DFT results

tetragonal In2SbBi in I-42d by AM05 (remark: doubtful: it includes the strain energy of another functional's geometry) => ΔHf -0.03 eV per atom
NaYOsH6 in F-43m, at 8 GPa by DFT-HSE06 => calculated Eg (direct) 4.321 eV
rhombohedral WNb3C3 (tungsten niobium carbide) in R3m by DFT-r2SCAN => density 9.759 g cm⁻³, average nearest-neighbor distance ⟨dNN⟩ 2.177 Å, cell length a 3.111 Å, unit-cell edge length c 30.37 Å, average of the 3 shortest interatomic distances from the W site 2.092 Å
tetragonal Cs3AgAuI (cesium silver gold iodide) in I4/mmm by DFT-HSE06 => calculated band gap 1.10 eV
3R-CuInO2 by DFT-PBEsol => V/N 13.7 Å3/atom [measured: volume 13.60 Å³/atom (diffraction)]
tetragonal AgTlS2 (silver thallium sulfide) in P-4m2 by DFT-r2SCAN => ΔHf -0.24 eV per atom
monoclinic Pt-Al compound PtAl3 in P2_1/m by r2SCAN+SOC => V/N 15.4 Å3/atom
tetragonal Lu8Si5C in I-4 by DFT-PBEsol (remark: without LO-TO splitting) => highest-frequency Γ mode without LO–TO splitting 394 cm-1
tetragonal La-Ti-Mn compound LaTi2Mn3 in P4/mmm by DFT-PBEsol => total magnetic moment per atom 0.80 μ_B/atom
RbKS5 in Cm by r2SCAN+SOC => calculated band gap 1.81 eV
InGa2AlO6 in R-3 by HLE16 => average ε∞ 3.376, polarization-averaged long-wavelength refractive index 1.837, birefringence Δn (ne − no) -0.145
orthorhombic ordered AlSnSe1.5S0.5 in Fmm2 by DFT (LDA) => V/N 24.1 Å3/atom